With PET-OMat-S (machine-learned potential), we obtain for VTi2ZrN4 (P2/m) (-1% biaxial strain in the (010) plane) an energy difference ΔE with respect to the unstrained lattice of 3.180 meV atom⁻¹ and a mean in-plane stress σ∥ (positive = tensile) of -5.068 GPa. As measured, LaCuOSe (P4/nmm) has a volume of 18.19 Å³/atom (diffraction). Calculations on LaCuOSe (P4/nmm) with MACE-MPA-0 (machine-learned potential) yield a cell volume per atom of 18.4 Å^3/atom. Calculations on CaMgSeTe (R3m) with revPBE+D3(BJ) yield an electron effective mass m* of 0.41 m_e. Calculations on ordered Sn0.5Si0.5O2 (P21212) with MACE-MPA-0 (machine-learned potential) yield a B0 of 229 GPa. Calculations on MnCoNi2 (Pmm2) with GGA-PBEsol yield a cell volume per atom of 10.6 Å^3/atom. In the lab, unstrained SnPSe3 (P21/c) shows a band gap of 1.73 eV (single crystal). With HSEsol, we obtain for SnPSe3 (P21/c) (under uniaxial strain of -3% in the [100] direction, other dimensions fixed) a theoretical smallest direct gap of 1.915 eV. With GGA-PBEsol, we obtain for TaW4C5 (P-6m2) ((0001) plane strained biaxially by +3%) a density of states N(E) averaged over approximately EF ± 0.2 eV of 0.277 states/eV per atom, an energy difference ΔE with respect to the unstrained lattice of 46.89 meV atom⁻¹ and a mean in-plane stress σ∥ (positive = tensile) of 22.65 GPa. In the lab, unstrained AlSb (F-43m) shows a band gap of 1.58 eV (indirect). Calculations on wurtzite AlSb ((0001) plane strained biaxially by +1.5%) with PBE+D3 yield a theoretical electronic band gap of 0.84 eV. With PET-OMat-S (machine-learned potential), we obtain for ordered Ta0.5Nb0.5Ru3 (P4/mmm) (-1.5% uniaxial deformation along [100]) an energy difference ΔE with respect to the unstrained lattice of 2.123 meV atom⁻¹ and an axial stress under uniaxial loading (tensile positive) of -3.038 GPa. With GGA-PBEsol, we obtain for ordered CdSe0.5Te0.5 (P-6m2) (at p = 1.5 GPa) a density of states N(E) averaged over approximately EF ± 0.2 eV of 0.129 states/eV per atom. With GGA-PBE, we obtain for M'-YTaO4 (P2/c) ((001) plane strained biaxially by -2.4%) a hole effective mass (harmonic mean over directions) of 1.843 m_e, an energy difference ΔE with respect to the unstrained lattice of 11.99 meV atom⁻¹ and a mean in-plane stress σ∥ (positive = tensile) of -6.448 GPa. With GGA-PBE, we obtain for SrPbY4O8 (Amm2) (on the lattice of SrPbLa4O8) a theoretical smallest direct gap of 2.769 eV. With DFT-LDA, we obtain for ordered Al0.25In0.75N (Imm2) a theoretical electronic band gap of 0.15 eV. Calculations on IrCo (R-3m) (+1.6% uniaxial deformation along [11-20]) with GGA-PBE (remark: not the ground state) yield a cell volume per atom of 13.0 Å^3/atom. Calculations on PdNiGe2 (P21/m) with SevenNet-l3i5 (machine-learned potential) yield a wavenumber of the lowest-lying optical phonon at the Brillouin zone centre (negative if imaginary) of 75.29 cm^-1. With GGA-PBE, we obtain for MnFeCo3Pd3 (P4mm) ((001) plane strained biaxially by +1.6%) a net magnetic moment μ of 1.62 μB/atom. With GGA-PBEsol, we obtain for Ba2CaTi3O9 (P4/mmm) (at the lattice parameters of Ba2SrTi3O9) an average nearest-neighbor distance of 2.118 Å and an avg. NN distance at the Ca site (12 neighbors) of 2.732 Å. Calculations on In2AsSb (P3m1) with GGA-PBE (remark: doubtful: it includes the strain energy of another functional's geometry) yield a ΔHf of -0.15 eV atom⁻¹. Calculations on a sheet of NiSnO2Cl2 (-0.75% uniaxial strain along a shortest lattice vector) with GGA-PBE (remark: doubtful: the k-mesh, or the interpolation on it, may be too coarse) yield a net magnetic moment μ of 0.34 μB/atom. With HSE03, we obtain for a sheet of PbHgSe2 (+0.75% biaxial strain in its plane) (remark: doubtful) an IP of 6.38 eV. With GGA-PBE, we obtain for ordered In0.5Al0.5Sb (P-4m2) an electron effective mass m* of 0.03 m_e. With DFT-LDA, we obtain for P4Te3 (R-3m) (remark: doubtful) a density of states N(E) averaged over approximately EF ± 0.2 eV of 0.155 states/eV per atom. With GGA-PBE, we obtain for FeAs (Fm-3m) (remark: not the ground state; doubtful: it includes the strain energy of another functional's geometry) a relative energy vs. the P63/mmc polymorph of 359.7 meV atom⁻¹. Calculations on Pb2HfTiO6 (R3m) with r2SCAN meta-GGA (remark: doubtful: it includes the strain energy of another functional's geometry) yield a ΔHf of -2.62 eV atom⁻¹. With SCAN, we obtain for MoTi2N3 (P-3m1) a ΔHf of -1.39 eV atom⁻¹. Calculations on TaNbCN (Pmm2) with r2SCAN meta-GGA yield a ΔHf of -0.84 eV atom⁻¹. With GGA-PBEsol, we obtain for ScAlO3 (Cm) ((100) plane strained biaxially by +0.75%) an energy difference ΔE with respect to the unstrained lattice of 0.722 meV atom⁻¹ and a mean in-plane stress σ∥ (positive = tensile) of 1.572 GPa. With MACE-MPA-0 (machine-learned potential), we obtain for In2NP (P3m1) (+1.6% uniaxial deformation along [1-100]) a cell volume per atom of 20.7 Å^3/atom. When unstrained Si3N4 (β, P63/m) is measured, the density is 3.193 g/cm³ (powder, X-ray density, X-ray diffraction). Calculations on willemite-II Si3N4 (+2.4% uniaxial deformation along [111]) with GGA-PBE yield a unit cell dimension a of 6.523 Å, a mass density of 3.359 g/cm³, an average nearest-neighbor distance of 1.757 Å, a minimum first-shell distance around Si of 1.755 Å, a maximum distance from Si to its first-shell neighbors of 1.775 Å and a mean transverse strain ε_trans of -0.408 %. With MACE-MPA-0 (machine-learned potential), we obtain for V2Re3CoGa2 (R3m) a B0 of 263 GPa. With DFT-LDA, we obtain for NbBi (I41md) ((001) plane strained biaxially by +0.8%) (remark: without LO-TO splitting) a top zone-centre optical mode of 210 cm^-1. In experiments on ZnTe (F-43m), the band gap is 2.25 eV (zinc blende). Calculations on ZnTe (F-43m) with GW (G0W0@PBEsol) yield a theoretical electronic band gap of 2.22 eV.